Computed values

We ran DFT (PBEsol) on Lu2ScO2 [I4/mmm] and found that its volume is 21.1 Å³/atom.

When Ni5In2Bi [I4/mmm] is calculated with PET-OMat-S (machine-learned potential), the elastic modulus C44 is 60.39 GPa and the VRH Poisson's ratio is 0.382.

We ran DFT (LDA) on Pt2Si3 [P6_3/mmc] (at 8 GPa) and found that its volume is 15.0 Å³/atom.

We ran PBEsol+SOC on FePdNi6 [P4/mmm] and found that its electronic density of states near the Fermi level (within about 0.2 eV) is 1.242 states/eV per atom, its largest on-site spin moment is 2.796 Bohr magnetons and its maximum absolute m_orb over all atomic sites is 0.049 Bohr magnetons.

We ran DFT (r2SCAN) on SrGaSiH [P3m1] (-1.2% biaxial strain in the (10-10) plane) and found that its volume is 18.4 Å³/atom. In the lab, unstrained SrGaSiH (P3m1) shows a volume of 19.00 Å³/atom (diffraction).

We ran DFT (r2SCAN) on Sc4Ag2NiAl [R-3m] and found that its K0 is 93 GPa.

When Cu3ZnAl2 [Cmmm] is calculated with SCAN+rVV10, the electronic density of states near the Fermi level (within about 0.4 eV) is 0.180 states/eV per atom.

When ordered In0.5Al0.5BN2 [P3m1] is calculated with DFT (LDA), the polycrystalline transverse sound velocity is 4.255 km s⁻¹ and the ΘD (elastic) is 683.2 K.

We ran DFT (r2SCAN) on Ni2P2O7 [C2/m] and found that its largest on-site spin moment is 1.735 Bohr magnetons.

When TiBiO3 [Pm-3m] is calculated with SevenNet-0 (machine-learned potential), the modulus of rigidity (Hill average) is 47.97 GPa, the VRH-averaged elastic modulus E is 132.6 GPa, the elastic modulus C11 is 285.7 GPa, the elastic modulus C12 is 139.1 GPa, the elastic modulus C44 is 35.87 GPa and the VRH Poisson's ratio is 0.382.

When MnN [I4/mmm] (-2% isotropic strain within the (100) plane) is calculated with DFT (LDA), the electronic density of states near the Fermi level (within about 0.4 eV) is 0.782 states/eV per atom and the largest on-site spin moment is 2.484 Bohr magnetons. In experiments on unstrained MnN (theta-MnN, tetragonally distorted NaCl type, I4/mmm), the ordered moment is 3.3 μB (for Mn, 300 K, neutron powder diffraction).

When Ni2In-type SrF2 (at 12 GPa) is calculated with r2SCAN-L, the volume is 12.4 Å³/atom. When SrF2 (Fm-3m) at ambient pressure is measured, the volume is 15.54 Å³/atom (diffraction).

When MgGaF5 [C2/c] (-3.6% isotropic strain within the (100) plane) is calculated with MACE-MPA-0 (machine-learned potential), the volume is 11.6 Å³/atom.

We ran hybrid DFT (HSE06) on LiNb13O33 [C2/m] (+0.75% shear deformation between [100] and [010]) (remark: doubtful: the cells may differ in a second way, such as a distortion that only some of them made, so their differences needn't come from the stated change) and found that its average distance from each atom to its closest neighbor is 1.861 Å.

We ran DFT (LDA) on GaVS4 [Pnc2] and found that its volume is 16.8 Å³/atom.

We ran hybrid DFT (HSE06) on Mg4NiRhPd2Sb4 [I222] and found that its electronic density of states near the Fermi level (within about 0.4 eV) is 0.369 states/eV per atom.

When V2WCr2 [R-3m] is calculated with hybrid DFT (HSE06), the volume is 12.8 Å³/atom.

When FrAgSnCl2F4 [C2] (+0.8% isotropic strain within the (001) plane) is calculated with hybrid DFT (HSE06), the distance from Cl to its farthest first-shell neighbor is 2.645 Å.

When Lu2CrAlO6 [P4/mmm] is calculated with DFT (r2SCAN) (remark: not the ground state), the elastic modulus C33 is 454.4 GPa, the elastic modulus C44 is 100.0 GPa, the largest on-site spin moment is 2.393 Bohr magnetons, the VRH Poisson's ratio is 0.261, the polycrystalline longitudinal elastic wave velocity vl is 6.770 km s⁻¹ and the polycrystalline transverse sound velocity is 3.849 km s⁻¹.

When As4Te5 [P2_1/m] is calculated with r2SCAN+D3(BJ), the E_f is 0.07 eV atom⁻¹.

When CsHP2MoO9 [P21/c] is calculated with DFT (PBEsol), the E_f is -2.12 eV atom⁻¹.

When In2Al4As5P [P3m1] (with the lattice vectors of Ga2Al4As5P) is calculated with DFT (r2SCAN), the average distance from each atom to its closest neighbor is 2.415 Å and the average of the 4 shortest interatomic distances from the In site is 2.521 Å.

We ran DFT (r2SCAN) on Ru2Ni6Si3Ge [Pm] and found that its minimum distance from Si to its nearest neighbors is 2.227 Å and its distance from Si to its farthest first-shell neighbor is 2.564 Å.

When CoNi3Si2 [P-6m2] is calculated with PET-OMat-S (machine-learned potential) (remark: without LO-TO splitting), the top zone-centre optical mode is 400 1/cm.

When CsCaClBr2 [Cmcm] is calculated with DFT (PBEsol), the volume is 33.4 Å³/atom.

We ran r2SCAN+SOC on SrAlBi2 [P4/mmm] and found that its E_f is -0.30 eV atom⁻¹.

When RuCuAl4 [C2/m] is calculated with DFT (LDA), the volume is 13.5 Å³/atom.

We ran PET-OMAD-S (machine-learned potential) on Pd3In [Pm-3m] (+1.2% biaxial strain in the (110) plane) and found that its E_strain is 3.282 meV per atom and its average in-plane stress (tensile positive) is 2.749 GPa.

We ran PBEsol+DMFT on Sr2CoIn2O6 [C2/m] and found that its calculated VBM–CBM gap is 0.89 eV.

We ran PET-OMat-S (machine-learned potential) on Ba2RhPdSn4 [Amm2] and found that its K0 is 49 GPa.

When CrC [Fm-3m] (-2% biaxial strain in the (001) plane) is calculated with DFT (PBEsol), the volume is 8.0 Å³/atom.

We ran hybrid DFT (HSE06) on CaF2 [Fm-3m] (-3% isotropic strain within the (110) plane) (remark: doubtful) and found that its E_strain is 12.04 meV per atom.